{"formula": "K4Cu2SbBi", "sg": "Amm2, orthorhombic", "case": "Zn_Cu, 1 of 8 replaced", "xc": "r2SCAN+rVV10+SOC", "calculated width of the largest electronic gap close to EF [eV]": 0.583, "calculated electronic gap between occupied and empty levels [eV]": 0.000}
{"formula": "In4Se3S", "case": "Sb substituting for Se (site 3 of 3) in a sheet, 1 in 12", "xc": "PBEsol", "remark": "doubtful", "electron affinity [eV]": 5.57}
{"formula": "AgBiOSe", "sg": "P4/nmm, tetragonal", "measured": "band gap = 0.95 eV (powder, diffuse reflectance)", "xc": "r²SCAN", "calculated VBM–CBM gap [eV]": 0.75}
{"formula": "PtAu", "sg": "Cmmm, orthorhombic", "xc": "EAM (force field)", "average volume per atom [Å³/atom]": 16.3}
{"formula": "YAuCuSi2", "case": "thin (100)-oriented layer, ~10 Å thick, outermost Au replaced by Ag", "xc": "vdW-DF3-opt2", "density of states within about 0.2 eV of the Fermi energy [states/eV per atom]": 0.388}
{"formula": "Ge4SSe3", "sg": "Cmc21", "case": "sheet, 1 layer", "xc": "LDA", "calculated direct band gap [eV]": 1.197}
{"formula": "Zn8S7Se", "sg": "P-4m2", "xc": "GW (G0W0@PBE)", "calculated width of the largest electronic gap close to EF [eV]": 2.993, "calculated electronic gap between occupied and empty levels [eV]": 2.993}
{"formula": "MnFe7(100) slab", "sg": "I4/mmm, tetragonal", "case": "film thickness 5.9 Å", "xc": "HISS", "density of states within about 0.2 eV of the Fermi energy [states/eV per atom]": 0.222, "spin polarization near the Fermi level [%]": -3.56, "maximum local spin moment [Bohr magnetons]": 4.027}
{"formula": "BaBi3", "sg": "Pm-3m, cubic", "xc": "PBEsol", "formation energy [eV atom⁻¹]": -0.53}
{"formula": "IrPt8(110) slab", "sg": "I4/mmm, tetragonal", "case": "film thickness 11.7 Å", "xc": "optB88-vdW", "density of states within about 0.2 eV of the Fermi energy [states/eV per atom]": 1.917}
{"formula": "Hf5MoN6(10-10) slab", "sg": "P-62m, hexagonal", "case": "film thickness 9.2 Å", "xc": "r²SCAN", "density of states within about 0.2 eV of the Fermi energy [states/eV per atom]": 0.411}
{"formula": "Mg3V2O8(0001) slab", "sg": "R-3m, rhombohedral", "case": "film thickness 13.7 Å", "measured": "bulk Mg3V2O8 (Cmce): optical gap = 3.85 eV (fundamental absorption boundary, optical absorption)", "xc": "HSEsol", "calculated direct band gap [eV]": 2.867}
{"formula": "WNi6Ga", "sg": "P4/mmm, tetragonal", "xc": "PBEsol", "density of states within about 0.4 eV of the Fermi energy [states/eV per atom]": 0.738}
{"formula": "In2Al3P2As3", "sg": "Cm, monoclinic", "xc": "r²SCAN", "unit-cell parameter a [Å]": 7.047, "b [Å]": 4.069, "length of lattice vector c [Å]": 16.88}
{"formula": "Au2SnSb(11-20) slab", "sg": "R-3m, rhombohedral", "case": "film thickness 8.1 Å", "xc": "HSE06", "WF [eV]": 4.58}
{"formula": "ZrMnPt2", "sg": "I4/mmm, tetragonal", "case": "neutral V_Mn, 32-atom supercell, referenced to the pure elements", "xc": "PBEsol", "E_f [eV]": 0.64}
{"formula": "Hf5TaRu6(001) slab", "sg": "Immm, orthorhombic", "case": "film thickness 6.8 Å", "xc": "r2SCAN+SOC", "remark": "doubtful: it includes the strain energy of another functional's geometry", "surface energy [J/m^2]": 2.39}
{"formula": "La2Sc(10-10) slab", "sg": "R32, rhombohedral", "case": "film thickness 7.1 Å", "xc": "PBEsol", "WF [eV]": 2.86}
{"formula": "Ti6RuFe", "case": "thin (100)-oriented layer, approximately 11 Å in thickness, {110}-oriented in the parent tetragonal frame, manganese in place of the outermost iron", "xc": "PBEsol", "density of states within about 0.2 eV of the Fermi energy [states/eV per atom]": 1.175}
{"formula": "LaRu2B2(010) slab", "sg": "Fddd, orthorhombic", "case": "film thickness 6.8 Å", "xc": "r²SCAN", "WF [eV]": 3.90}
{"formula": "KInH", "sg": "R-3m, rhombohedral", "case": "Na_K, 1 of 8 replaced", "xc": "PET-MAD-S 1.6 (machine-learned potential)", "substitutional energy [eV]": 0.38}
{"formula": "Pt3Ag5", "sg": "R-3m, rhombohedral", "case": "neutral V_Ag (site 3 of 3), 32-site supercell", "xc": "r²SCAN", "average outward displacement of the defect's nearest neighbors [Å]": -0.043, "largest displacement of a host atom [Å]": 0.071}
{"formula": "Sn3PtS6Se2", "sg": "P3m1, trigonal", "case": "Sb_Se (next to 3 Pt), 1 of 6 replaced", "xc": "TASK", "calculated electronic gap between occupied and empty levels [eV]": 0.000}
{"formula": "La8Ge3AsTe4", "sg": "R-3m", "case": "neutral Ge vacancy, 32-atom cell, from the pure elements", "xc": "r²SCAN", "E_f [eV]": 2.95}